Al2BaO6Pb (No. 155)
functional: MACE-MPA-0 (machine-learned potential)
volume: 11.7 Å³/atom

GeSi2C3 (P63mc), -2.4% biaxial strain in the (11-20) plane
functional: MACE-MPA-0 (machine-learned potential)
volume: 10.7 Å³/atom

As2EuIn2 (No. 194), +2% [1-100] uniaxial strain
functional: r2SCAN
magnetic moment: 1.40 μB/atom
experimental value: unstrained As2EuIn2 (hexagonal, P63/mmc): saturation moment per atom = 1.4 μB (single crystal, in a saturating field, 5 K, SQUID magnetisation)

AlGaO6Sc2 (No. 8)
functional: LAK
remark: doubtful: it includes the strain energy of another functional's geometry
formation energy: -3.17 eV/atom